Calculated properties

crystal & symmetry & system & theory & result & experimental value \\
\hline
tetragonal silver gallium sulfide & - & - & DFT (LDA) & mean atomic volume 20 Å3/atom & volume 21.30 Å³/atom (diffraction) \\
zinc-blende cobalt mononitride & - & ε$_{biax}$ = -1% in the (110) plane & BLYP & mean atomic volume 10 Å3/atom & - \\
triclinic Hf$_4$CN$_2$ & P1, triclinic & ordering with P1 symmetry, 75% of pairs unlike & DFT (r2SCAN) & formation energy per atom -1.4 eV atom⁻¹ & - \\
monoclinic ordered AlTa$_{0.75}$Nb$_{0.25}$O$_4$ & C2, monoclinic & - & MACE-MPA-0 (machine-learned potential) & compression modulus 195 GPa & - \\
Sb & P4/mmm & - & HSE03 & calculated E$_{gap}$ 0.0 eV & Sb (amorphous): band gap 0.1 eV \\
Nb5Ge3 & I4/mcm & +1% biaxial strain in the (100) plane, other dimensions held & r2SCAN+D3(BJ)-ATM & D(E) averaged from about 0.4 eV below to about 0.4 eV above E$_F$ 0.424 states/eV per atom & - \\
Mn6O & P-31m & - & TM & calculated E$_{gap}$ 0.0 eV & - \\
RbMgCrCl6 & P312 & spins alternating (0001) planes & DFT (r2SCAN) & magnetic moment per atom 0.0 μB per atom & - \\
orthorhombic CrTi$_2$CN$_2$ & Fmm2, orthorhombic & at a pressure of 4 GPa & r2SCAN+rVV10 & D(E) averaged from about 0.4 eV below to about 0.4 eV above E$_F$ 0.268 states/eV per atom; highest spin magnetic moment among all atomic sites 2.258 μ_B & - \\
cubic NiV$_3$ & Pm$\bar{3}$n, cubic & - & DFT-PBEsol & density 7.119 g/cm^3; average nearest-neighbour interatomic distance 2.379 Å; a 4.621 Å; average Ni-site bond length (12 nearest neighbors) 2.583 Å & a = 4.71 Å (A15) \\
orthorhombic yttrium oxide (Y$_2$O$_3$) & Pbcn, orthorhombic & - & DFT (r2SCAN) & density 5.318 g/cm^3; average nearest-neighbour interatomic distance 2.235 Å; a 8.323 Å; b 5.764 Å; lattice constant c 5.879 Å; shortest interatomic distance involving Y 2.232 Å & Y2O3 (bcc, Ia-3): density 5.03 g/cm³ \\
orthorhombic AlGa$_4$InP$_6$ & Pmm2, orthorhombic & +1% strain applied along the [001] axis & DFT (r2SCAN) & calculated minimum vertical band gap 1.865 eV & - \\